When TiReSn2S8 (C2/m) (on the lattice of ZrReSn2S8) is calculated with PET-MAD-S 1.6 (machine-learned potential) (remark: without LO-TO splitting), the top optical phonon is 368 cm⁻¹. When TaTiNi2Ge4 (P4mm) (under 10 GPa pressure) is calculated with r²SCAN (remark: without LO-TO splitting), the top optical phonon is 314 cm⁻¹. When WAlC2 (P3m1) is calculated with PET-OMat-S (machine-learned potential) (remark: without LO-TO splitting), the top optical phonon is 781 cm⁻¹. We ran LDA on SbTe5 (P2/m) (+3% equibiaxial strain in (001)) (remark: without LO-TO splitting) and found that its top optical phonon is 141 cm⁻¹. When Ba2IrZnN (P4/mmm) is calculated with SevenNet-l3i5 (machine-learned potential) (remark: without LO-TO splitting), the top optical phonon is 587 cm⁻¹. We ran r²SCAN on BaMgAu2V2O8 (P-3) (remark: without LO-TO splitting) and found that its top optical phonon is 884 cm⁻¹. We ran MACE-MPA-0 (machine-learned potential) on D019 Ni3Sn ([1-100] axis strained uniaxially by -2.4%) (remark: without LO-TO splitting) and found that its top optical phonon is 254 cm⁻¹. When ZrRuTe (F-43m) (+2.4% uniaxial deformation along [111], cell otherwise fixed) is calculated with r²SCAN (remark: without LO-TO splitting), the top optical phonon is 203 cm⁻¹. When ScAg2Si2 (I4/mmm) is calculated with PBEsol (remark: without LO-TO splitting), the top optical phonon is 535 cm⁻¹. When HfSiO4 (I41/amd) is measured, the highest zone-centre phonon is 1022 cm⁻¹ (powder, Raman spectroscopy). We ran SevenNet-l3i5 (machine-learned potential) on zircon-type HfSiO4 (remark: without LO-TO splitting) and found that its top optical phonon is 966 cm⁻¹. We ran CHGNet 0.3.0 (machine-learned potential) on NiCu2 (P-3m1) (+0.75% uniaxial strain along [11-20]) (remark: without LO-TO splitting) and found that its top optical phonon is 208 cm⁻¹. When PF5 (P63/mmc) is calculated with rVV10 (remark: without LO-TO splitting), the top optical phonon is 932 cm⁻¹. When unstrained Mg2Si (Fm-3m) is measured, the highest zone-centre phonon is 267 cm⁻¹ (at 300 K). We ran PBEsol on antifluorite Mg2Si ((110) in-plane biaxial strain of +3%, no out-of-plane cell relaxation) (remark: without LO-TO splitting) and found that its top optical phonon is 266 cm⁻¹. We ran PBEsol on Pt2Cu (I4/mmm) (remark: without LO-TO splitting) and found that its top optical phonon is 233 cm⁻¹. When 2H-WTe2 ([0001] axis strained uniaxially by +1.6%) is calculated with rVV10 (remark: without LO-TO splitting), the top optical phonon is 230 cm⁻¹. We ran PET-OMat-S+D3(BJ) (machine-learned potential) on ordered Sn0.875Ge0.125AsSe (P2) (under 1 GPa pressure) (remark: without LO-TO splitting) and found that its top optical phonon is 277 cm⁻¹.